DFT results

When Sc3Co7Al2 (space group R-3m) is calculated with r2SCAN meta-GGA, the plasma frequency is 2.03 eV, the rms Fermi velocity is 1.75 ×10⁵ m/s, the resistivity times mean free path is 23.2 ×10⁻¹⁶ Ω m², the lowest plasma frequency is 2.02 eV, the highest plasma frequency is 2.04 eV and the resistivity times mean free path along best axis is 21.1 ×10⁻¹⁶ Ω m².

We ran r2SCAN meta-GGA on VNi12Sn3 (space group P4/mmm) and found that its plasma frequency is 1.98 eV, its rms Fermi velocity is 2.65 ×10⁵ m/s, its resistivity times mean free path is 34.6 ×10⁻¹⁶ Ω m², its lowest plasma frequency is 1.40 eV, its highest plasma frequency is 2.21 eV and its resistivity times mean free path along best axis is 27.5 ×10⁻¹⁶ Ω m².

We ran r2SCAN+rVV10 on As2S3O12 (space group P21/c) and found that its volume is 13.6 Å³/atom. Experimentally, it has a volume of 14.04 Å³/atom (diffraction).

When chromium sulfide chloride (CrSCl) (space group R3m) is calculated with r2SCAN+rVV10, the electron mass (in the ab plane) is 1.0 m_e and the electron mass (along c) is 1.4 m_e.

When C26H20FeN10O4S2 (space group P-1) is calculated with r2SCAN+rVV10, the volume is 10.7 Å³/atom.

We ran r2SCAN meta-GGA on Ni6AlB2 (space group Immm) and found that its shear modulus is 95.9 GPa, its Young's modulus is 252 GPa, its Poisson ratio is 0.31, its density is 7.75 g/cm³, its hydrostatic bulk modulus is 224 GPa and its universal anisotropy index is 0.13.

When V2CrMn (space group Fm-3m) is calculated with r2SCAN meta-GGA, the energy of formation is -0.12 eV/atom.

We ran r2SCAN shifted to the HSE06 gap on Ce3CuSiS7 (space group P63) and found that its refractive index at 589 nm (across c) is 2.49 and its refractive index at 589 nm (along c) is 2.43.

We ran r2SCAN+rVV10 on Rb2LiGaBr6 (space group Fm-3m) and found that its distance to the next valence band is 0.00 eV.

When Sr3Zn3Bi (space group P63/m) is calculated with r2SCAN meta-GGA, the field gradient Vzz (Sr) is 7.39 ×10²¹ V/m², the field gradient's asymmetry (Sr) is 0.54, the quadrupole coupling size (Sr) is 54.5 MHz, the highest NQR line (Sr) is 8.86 MHz, the field gradient Vzz (Bi) is -43.2 ×10²¹ V/m² and the field gradient's asymmetry (Bi) is 0.00.

When Sr2ZrSnO6 (space group P21/c) is calculated with r2SCAN meta-GGA, the mean electron mass is 0.61 m_e.

When Ag2SeBr5 (space group Cmcm) is calculated with r2SCAN+rVV10, the unscreened plasma energy of free electrons is 2.69 eV, the least unscreened plasma energy over polarisations is 0.11 eV, the lowest plasmon is 2.21 eV, the interband onset is 1.87 eV, the width of clear window above plasmon is 0.00 eV and the sunlight absorbed by an opaque piece is 61 %.